First-principles data

hexagonal MoP by r2SCAN meta-GGA → electronic DOS in a window of about ±0.2 eV centered on the Fermi energy 0.373 states/eV per atom, mean carrier speed at the Fermi energy 6.400 10⁵ m/s, direction-averaged ω<sub>p</sub> 5.492 eV, basal-plane Drude plasma energy ħω_p 5.174 eV, Drude plasma frequency for light polarized along c 6.077 eV, (ρλ)_avg over directions 11.42 10⁻¹⁶ Ω m²
Cr3Si-type PtV<sub>3</sub> by r²SCAN+rVV10 → electronic DOS in a window of about ±0.2 eV centered on the Fermi energy 1.312 states/eV per atom
CoNiGe2 [P4/mmm], on the lattice of CoNiSi2 by WC → electronic DOS in a window of about ±0.2 eV centered on the Fermi energy 0.584 states/eV per atom, mean carrier speed at the Fermi energy 4.319 10⁵ m/s
Al<sub>3</sub>Cu<sub>2</sub> [P-3m1], +2% (0001) biaxial strain by r2SCAN meta-GGA → electronic DOS in a window of about ±0.2 eV centered on the Fermi energy 0.238 states/eV per atom, ΔE vs. the undeformed cell 9.985 meV/atom, ⟨σ<sub>∥</sub>⟩ (tension positive) 5.147 GPa
fluorite-type CoSi<sub>2</sub> [Fm-3m], ε_[001] = +1.5%, uniaxial by DFT (PBEsol) → electronic DOS in a window of about ±0.2 eV centered on the Fermi energy 0.342 states/eV per atom, mean carrier speed at the Fermi energy 7.459 10⁵ m/s, direction-averaged ω<sub>p</sub> 6.428 eV, basal-plane Drude plasma energy ħω_p 6.384 eV, Drude plasma frequency for light polarized along c 6.515 eV, (ρλ)_avg over directions 9.285 10⁻¹⁶ Ω m² [measured: unstrained CoSi2 (Fm-3m): plasma energy = 5.8 eV (optical)]
NW<sub>2</sub> [I4<sub>1</sub>/amd] by DFT (PBEsol) → electronic DOS in a window of about ±0.2 eV centered on the Fermi energy 0.572 states/eV per atom, direction-averaged ω<sub>p</sub> 5.652 eV, basal-plane Drude plasma energy ħω_p 5.873 eV, Drude plasma frequency for light polarized along c 5.182 eV, (ρλ)_avg over directions 8.273 10⁻¹⁶ Ω m², ρλ perpendicular to the c-axis 7.776 10⁻¹⁶ Ω m²
TiNb2 [P-3m1], on the lattice of TiW2 by DFT (PBE) → electronic DOS in a window of about ±0.2 eV centered on the Fermi energy 1.326 states/eV per atom, mean carrier speed at the Fermi energy 2.897 10⁵ m/s
Al<sub>2</sub>Ge<sub>2</sub>La [P-3m1], ε_[0001] = -2%, uniaxial by AM05 → electronic DOS in a window of about ±0.2 eV centered on the Fermi energy 0.353 states/eV per atom, ΔE vs. the undeformed cell 2.185 meV/atom, uniaxial tensile stress (negative in compression) -1.740 GPa
C<sub>2</sub>HfTa [P-6m2] by DFT-LDA → electronic DOS in a window of about ±0.2 eV centered on the Fermi energy 0.284 states/eV per atom, mean carrier speed at the Fermi energy 6.070 10⁵ m/s
AsW [I4<sub>1</sub>md], fixed NbAs cell by MS2 → electronic DOS in a window of about ±0.2 eV centered on the Fermi energy 0.702 states/eV per atom, mean carrier speed at the Fermi energy 3.804 10⁵ m/s
rock-salt TaC [Fm-3m], +2.4% uniaxial strain along [001] by DFT (PBE) → electronic DOS in a window of about ±0.2 eV centered on the Fermi energy 0.325 states/eV per atom, mean carrier speed at the Fermi energy 9.309 10⁵ m/s, direction-averaged ω<sub>p</sub> 8.047 eV, basal-plane Drude plasma energy ħω_p 8.109 eV, Drude plasma frequency for light polarized along c 7.921 eV, (ρλ)_avg over directions 7.182 10⁻¹⁶ Ω m² [measured: unstrained TaC (Fm-3m): plasma energy = 7.9 eV (fit to optical phase data)]
epsilon-H<sub>2</sub>Zr [I4/mmm], at 4 GPa by DFT (PBEsol) → electronic DOS in a window of about ±0.2 eV centered on the Fermi energy 0.179 states/eV per atom, mean carrier speed at the Fermi energy 4.781 10⁵ m/s, direction-averaged ω<sub>p</sub> 3.822 eV, basal-plane Drude plasma energy ħω_p 3.770 eV, Drude plasma frequency for light polarized along c 3.925 eV, (ρλ)_avg over directions 19.41 10⁻¹⁶ Ω m²
Pt [Fm-3m], +3.6% shear strain between [110] and [001] by DFT (PBE) → electronic DOS in a window of about ±0.2 eV centered on the Fermi energy 1.731 states/eV per atom, mean carrier speed at the Fermi energy 4.330 10⁵ m/s, direction-averaged ω<sub>p</sub> 8.874 eV, (ρλ)_avg over directions 3.599 10⁻¹⁶ Ω m² [measured: unstrained Pt (fcc, Fm-3m): plasma energy = 5.15 eV (optical)]
antifluorite Mg2Sn [Fm-3m], at 2 GPa by DFT (PBE) (remark: doubtful) → electronic DOS in a window of about ±0.2 eV centered on the Fermi energy 0.070 states/eV per atom
VN [P-62m], on the lattice of TaN by r2SCAN meta-GGA (remark: doubtful) → electronic DOS in a window of about ±0.2 eV centered on the Fermi energy 0.371 states/eV per atom
Li [Fm-3m] by DFT-LDA → electronic DOS in a window of about ±0.2 eV centered on the Fermi energy 0.497 states/eV per atom, mean carrier speed at the Fermi energy 7.779 10⁵ m/s, direction-averaged ω<sub>p</sub> 6.682 eV, (ρλ)_avg over directions 9.130 10⁻¹⁶ Ω m² [measured: Li (Im-3m): plasma energy = 6.4 eV (Drude fit to optical data)]
CN<sub>2</sub>TiV<sub>2</sub> [P-6m2] by DFT (PBE) → electronic DOS in a window of about ±0.2 eV centered on the Fermi energy 0.619 states/eV per atom, spin polarisation in the vicinity of the Fermi level -12.20 %, maximum local spin moment 0.567 Bohr magnetons
bct In, +1.5% biaxial strain in (110), no Poisson relaxation by r2SCAN meta-GGA → electronic DOS in a window of about ±0.2 eV centered on the Fermi energy 0.428 states/eV per atom, mean carrier speed at the Fermi energy 15.56 10⁵ m/s, direction-averaged ω<sub>p</sub> 10.52 eV, (ρλ)_avg over directions 7.373 10⁻¹⁶ Ω m², ⟨σ<sub>∥</sub>⟩ (tension positive) 1.257 GPa [measured: unstrained In (I4/mmm): plasma energy = 10.9 eV (unrestricted Drude plus two-Lorentz fit)]
hcp Mg, at 2 GPa by DFT (PBE) (remark: doubtful) → electronic DOS in a window of about ±0.2 eV centered on the Fermi energy 0.365 states/eV per atom
Ag by PBE+D3(BJ) → electronic DOS in a window of about ±0.2 eV centered on the Fermi energy 0.264 states/eV per atom, mean carrier speed at the Fermi energy 14.19 10⁵ m/s, direction-averaged ω<sub>p</sub> 9.191 eV, (ρλ)_avg over directions 8.415 10⁻¹⁶ Ω m² [measured: plasma energy = 8.88 eV (Drude fit to reflectance)]
CaGe<sub>2</sub>Ni<sub>2</sub> [I4/mmm], fixed CaPd<sub>2</sub>Ge<sub>2</sub> cell by DFT (PBEsol) → electronic DOS in a window of about ±0.2 eV centered on the Fermi energy 0.606 states/eV per atom
AlB2-type B<sub>2</sub>Sc, +1.6% biaxial strain in (10-10), no Poisson relaxation by optB88-vdW → electronic DOS in a window of about ±0.2 eV centered on the Fermi energy 0.313 states/eV per atom, mean carrier speed at the Fermi energy 5.766 10⁵ m/s
C54 Si<sub>2</sub>Ti [Fddd], +1.5% [010] uniaxial strain, lateral dimensions fixed by DFT (PBEsol) → electronic DOS in a window of about ±0.2 eV centered on the Fermi energy 0.367 states/eV per atom, direction-averaged ω<sub>p</sub> 5.138 eV, (ρλ)_avg over directions 12.06 10⁻¹⁶ Ω m², ΔE vs. the undeformed cell 3.110 meV/atom, uniaxial tensile stress (negative in compression) 4.762 GPa [measured: unstrained Si2Ti (Fddd): plasma energy = 4.2 eV (Drude fit to optical constants)]
Ag<sub>2</sub>Na [Fd-3m] by r2SCAN meta-GGA → electronic DOS in a window of about ±0.2 eV centered on the Fermi energy 0.279 states/eV per atom, direction-averaged ω<sub>p</sub> 6.086 eV, (ρλ)_avg over directions 13.85 10⁻¹⁶ Ω m²
Au by DFT (PBEsol) → electronic DOS in a window of about ±0.2 eV centered on the Fermi energy 0.284 states/eV per atom, mean carrier speed at the Fermi energy 13.37 10⁵ m/s, direction-averaged ω<sub>p</sub> 8.932 eV, (ρλ)_avg over directions 8.364 10⁻¹⁶ Ω m² [measured: plasma energy = 9 eV (approximate, Drude plasma energy)]
IrSn<sub>2</sub> [Fm-3m] by DFT (PBEsol) → electronic DOS in a window of about ±0.2 eV centered on the Fermi energy 0.437 states/eV per atom, direction-averaged ω<sub>p</sub> 5.976 eV, (ρλ)_avg over directions 11.36 10⁻¹⁶ Ω m²
Ag2ZnGe [F-43m] by DFT (PBEsol) → electronic DOS in a window of about ±0.2 eV centered on the Fermi energy 0.389 states/eV per atom, mean carrier speed at the Fermi energy 8.238 10⁵ m/s
body-centered cubic Na, +3.38% shear, axes [110] and [001] by r2SCAN meta-GGA → electronic DOS in a window of about ±0.2 eV centered on the Fermi energy 0.444 states/eV per atom, mean carrier speed at the Fermi energy 11.19 10⁵ m/s, direction-averaged ω<sub>p</sub> 6.121 eV, (ρλ)_avg over directions 14.26 10⁻¹⁶ Ω m², ΔE vs. the undeformed cell 0.495 meV/atom, τ<sub>shear</sub> 0.158 GPa [measured: unstrained Na (Im-3m): plasma energy = 5.91 eV (from optical plasma edge, core polarisation neglected)]
C<sub>2</sub>Mo [P6/mmm], fixed MoB<sub>2</sub> cell by DFT (PBEsol) → electronic DOS in a window of about ±0.2 eV centered on the Fermi energy 0.685 states/eV per atom, mean carrier speed at the Fermi energy 6.238 10⁵ m/s
LiPt3 [Pm-3m] by DFT (PBEsol) → electronic DOS in a window of about ±0.2 eV centered on the Fermi energy 0.592 states/eV per atom, mean carrier speed at the Fermi energy 5.103 10⁵ m/s, polycrystalline shear modulus in the Voigt-Reuss-Hill approximation 98.54 GPa, Young's modulus (Voigt–Reuss–Hill average) 256.3 GPa, elastic modulus C<sub>11</sub> 304.0 GPa, elastic modulus C<sub>12</sub> 168.8 GPa
Ga-I, at 20 GPa by DFT (PBE) → electronic DOS in a window of about ±0.2 eV centered on the Fermi energy 0.143 states/eV per atom
AlCoCu<sub>2</sub> [P4/mmm] by DFT (PBEsol) (remark: doubtful) → electronic DOS in a window of about ±0.2 eV centered on the Fermi energy 0.456 states/eV per atom